{"compound": "H2Si2O3", "space_group": "P6mm", "measured": "H2Si2O3 (R-3): volume = 13.20 Å³/atom (diffraction)", "method": "r²SCAN", "volume [Å³ per atom]": 16}
{"compound": "NbOBr2", "space_group": "C2", "method": "r²SCAN", "volume [Å³ per atom]": 24}
{"compound": "orthorhombic Cs2NiSb2", "space_group": "Cmmm", "method": "r²SCAN+rVV10", "volume [Å³ per atom]": 36}
{"compound": "ZrOF2·6H2O", "space_group": "P2/m", "method": "r²SCAN", "volume [Å³ per atom]": 10}